Simulation summary

ZnTe in P6_3mc, No. 186, external pressure of 4 GPa
functional: DFT-PBEsol
calculated bandgap energy: 1.58 eV
experiment: ZnTe (F-43m) at ambient pressure: band gap 2.26 eV (bulk)

LiHTe in P2_1/m, No. 11
functional: AFQMC
cohesive energy (E_coh): 2.553 eV atom⁻¹

ordered Ga0.2Al0.8Sb in I-4m2, No. 119
functional: DFT-PBEsol
elastic constant C13: 39.78 GPa
elastic constant C33: 79.55 GPa
elastic constant C44: 37.25 GPa
ν_VRH: 0.267
calculated Vickers hardness (empirical relation): 4.452 GPa
longitudinal sound velocity vl (polycrystalline): 4.542 km s⁻¹

Ba6BiSb2Br3 in C2/m
functional: DFT-r2SCAN
remark: doubtful
direction-averaged hole mass mh (harmonic mean): 0.686 m_0

AlYScMg in F-43m, No. 216
functional: MS1
calculated bandgap energy: 0.00 eV

WTi4 in C2/m
functional: DFT-HSE06
Debye temperature from elastic constants: 370.2 K

Li4CuNBrCl in Imm2, -1% biaxial strain in the (010) plane
functional: DFT-PBEsol
lowest optical phonon frequency at Γ (imaginary shown as negative): 88.18 cm^-1

GeS2 in P4_12_12, No. 92
functional: DFT-PBEsol
V/N: 23.0 A^3/atom
experiment: GeS2 (I-42d): volume 22.88 Å³/atom (diffraction)

Cu3W in Pmm2, No. 25, at the lattice parameters of WAl3
functional: DFT-HSE06
density of states within about 0.2 eV of the Fermi energy: 0.497 states/eV per atom
mean magnitude of the group velocity on the Fermi surface: 3.781 10⁵ m/s

LiSr2BiO in P4/mmm
functional: DFT-PBEsol
bulk elastic modulus: 49 GPa

ordered AlAs0.75Sb0.25 in Pmm2, No. 25, external pressure of 1.5 GPa
functional: DFT-PBEsol
V/N: 23.9 A^3/atom

Co2MoNb3 in Fmm2, No. 42
functional: DFT-PBEsol
bulk elastic modulus: 232 GPa

GaSrP in P4/nmm, No. 129
functional: DFT-HSE06
formation energy per atom: -0.75 eV atom⁻¹

HfNiBi in F-43m
functional: SevenNet-0 (machine-learned potential)
remark: without LO-TO splitting
highest-frequency Γ mode without LO–TO splitting: 170 cm^-1

In2CrSbO8 in Cmmm, No. 65
functional: DFT-r2SCAN
calculated bandgap energy: 0.40 eV

kesterite-type NiCu2GeS4
functional: RPA@r2SCAN
formation energy per atom: -0.43 eV atom⁻¹

Sc2H2O2SeS in Pm, No. 6
functional: DFT-r2SCAN
total (electronic + ionic) dielectric constant: 11.4

YSm2Mg in P4mm, No. 99
functional: DFT-PBEsol
remark: without LO-TO splitting
highest-frequency Γ mode without LO–TO splitting: 206 cm^-1

AlPtTi in P6_3/mmc, No. 194
functional: EAM (force field)
remark: without LO-TO splitting
highest-frequency Γ mode without LO–TO splitting: 309 cm^-1

Zr6BSi2 in P-62m
functional: MACE-MPA-0 (machine-learned potential)
VRH shear modulus G: 76.07 GPa
aggregate Young's modulus Y (VRH): 189.8 GPa
elastic constant C11: 216.2 GPa
elastic constant C12: 78.86 GPa
elastic constant C13: 84.81 GPa
elastic constant C33: 200.0 GPa

Ag4SiGeTe6 in Cm
functional: DFT-r2SCAN
lowest optical phonon frequency at Γ (imaginary shown as negative): 21.40 cm^-1

PbInIr2 in P4/mmm, No. 123, at the lattice parameters of Ir2InGa
functional: AM05
density of states within about 0.2 eV of the Fermi energy: 0.325 states/eV per atom

V2Ca2O7 in C2/m, No. 12
functional: r2SCAN+D3(BJ)
lowest optical phonon frequency at Γ (imaginary shown as negative): 116.4 cm^-1
mean high-frequency relative permittivity: 3.510
directionally averaged long-wavelength refractive index: 1.874

InAgNa2Se2 in P-6m2, No. 187
functional: PET-OMat-S (machine-learned potential)
remark: without LO-TO splitting
highest-frequency Γ mode without LO–TO splitting: 173 cm^-1